First-principles data

* monticellite (CaMgSiO4): revPBE+D3 bulk elastic modulus 104 GPa; vs experimental value: bulk modulus = 113 GPa (monticellite, single crystal, pressure derivative assumed 4, static compression XRD)
* Al (space group Fm-3m): PET-MAD, Reuss's bound at 300 K, on a structure that the potential relaxed and DFT didn't bulk elastic modulus 78 GPa; vs experimental value: bulk modulus = 76 GPa (fcc, 298 K, from elastic constants)
* huntite-type YAl3(BO3)4: HSE06+D3 calculated E_g^dir 7.49 eV; vs experimental value: optical gap = 7.5 eV (ultraviolet transmission cutoff)
* Zn3As2 (space group P42/nmc): AM05 calculated electronic band gap 0.00 eV; vs experimental value: Zn3As2 (tetragonal): band gap = 0.93 eV (300 K)
* skutterudite CeRu4P12: r²SCANh a-axis lattice constant 8.041 Å; vs experimental value: a = 8.042 Å (polycrystal, X-ray diffraction)
* AlB2-type TiB2 (space group P6/mmm): RPBE bulk elastic modulus 242 GPa; vs experimental value: bulk modulus = 237 GPa
* Mn3B4 (space group Immm): optB88-vdW V/N 8.0 A^3/atom; vs experimental value: volume = 8.24 Å³/atom (diffraction)
* LiFePO4 (space group Pnma): r²SCAN+rVV10 V/N 10.2 A^3/atom; vs experimental value: volume = 10.40 Å³/atom (293 K, diffraction)
* kesterite-type Cu2ZnSnS4: BLYP a-axis lattice constant 5.591 Å, c 11.168 Å; vs experimental value: a = 5.419, c = 10.854 Å (powder, stoichiometric, cooled at 1 K/h)
* Zn2MoO4(TeO3) (space group P21), on the r2SCAN structure: PBE0 calculated electronic band gap 5.55 eV
* rock-salt CsF (space group Fm-3m): hybrid DFT (HSE06) (remark: of the electrons alone, at long wavelengths) refr. index 1.48, optical anisotropy Δn 0.000; vs experimental value: refractive index = 1.477 (cubic, single crystal, at 589 nm, 298 K)
* TlAgSe2 (space group P-31m): r²SCAN-L net magnetization 0.00 Bohr magnetons per atom
* CaZn2 (space group Imma): HSEsol a-axis lattice constant 4.565 Å, b-axis length 7.307 Å, c 7.475 Å; vs experimental value: a = 4.591, b = 7.337, c = 7.667 Å (on the paper's own axes)
* KPb2Cl5 (space group P21/c): hybrid DFT (HSE06) (remark: it relaxed far from the starting structure) calculated E_g^dir 4.78 eV; vs experimental value: band gap = 4.79 eV (monoclinic)
* kieserite-type FeSO4·H2O: HSEsol V/N 10.0 A^3/atom; vs experimental value: volume = 10.10 Å³/atom (113 K, diffraction)
* RhAs3 (space group Im-3): rev-vdW-DF2 modulus of elasticity in shear (isotropic) 74.8 GPa, aggregate Young's modulus 186 GPa, Poisson coefficient ν in the isotropic approximation 0.242, elastic tensor component C11 228 GPa, elastic tensor component C12 65.4 GPa, elastic tensor component C13 65.4 GPa
* Fe2GeO4 (space group Fd-3m): vdW-DF-cx a-axis lattice constant 8.363 Å; vs experimental value: a = 8.411 Å (spinel)
* Li2B4O7 (space group I41cd): vdW-DF3-opt2, Reuss's bound, as under hydrostatic pressure bulk elastic modulus 38 GPa
* hcp Co (space group P63/mmc): optB88-vdW P-wave velocity 6.30 km/s, v_T 3.40 km/s, Θ_D 510 K; vs experimental value: longitudinal speed of sound = 5.73 km/s (298 K), transverse speed of sound = 3037 m/s (hcp, polycrystal), Debye temperature = 445 K (low-temperature value)
* CsPbI2Br (space group Pnma), on the r2SCAN+rVV10 structure: r²SCANh calculated electronic band gap 2.57 eV
* columbite CaNb2O6, on the r2SCAN structure: DFT (PBEsol) (remark: on the structure from r²SCAN, of the electrons alone, at long wavelengths) refr. index 2.18, optical anisotropy Δn 0.135; vs experimental value: refractive index = 2.07 (fersmite, at 589 nm, least principal value, natural mineral, about 6 wt% rare-earth oxides and 2 wt% TiO2)
* Pb3Bi(PO4)3 (space group Cc): revPBE E_form -1.77 eV per atom
* NaCl-type RbBr: DFT-LDA (remark: of the electrons alone, at long wavelengths) refr. index 1.65, optical anisotropy Δn 0.000; vs experimental value: refractive index = 1.553 (powder, at 589 nm, grain immersion in white light)
* LaFe4Sb12 (space group Im-3): B3LYP (remark: in its own antiferromagnetic order) net magnetization 0.00 Bohr magnetons per atom
* zinc-blende BP: r²SCAN0 bulk elastic modulus 178 GPa; vs experimental value: bulk modulus = 173 GPa (zinc blende, elastic measurements)
* CdI2-type TiCl2: hybrid DFT (HSE06) spin magnetic moment of Ti 1.53 μB
* ilmenite FeTiO3: DFT (r2SCAN) atomisation energy per atom 6.11 eV per atom
* Mn7SiO12 (space group I41/acd): HSE06+D3 (remark: D3 may have made this false) spin magnetic moment of Mn 4.26 μB
* chalcopyrite CuGaS2: hybrid DFT (HSE06) (remark: the highest of several in any direction) wavenumber of the LO mode at the zone centre 396 cm⁻¹
* fluorite-type HgF2: PET-MAD (a learned potential that was trained on r²SCAN), at its own relaxed structure and not DFT's V/N 14.2 A^3/atom; vs experimental value: volume = 14.17 Å³/atom (diffraction)
* monazite-(Nd) (NdPO4): BEEF-vdW V/N 12.7 A^3/atom; vs experimental value: volume = 12.14 Å³/atom (diffraction)
* CsDyZnTe3 (space group Cmcm), on the r2SCAN+rVV10 structure: B3LYP (remark: 4f levels left out) calculated electronic band gap 2.50 eV; vs experimental value: band gap = 2.12 eV (approximate value)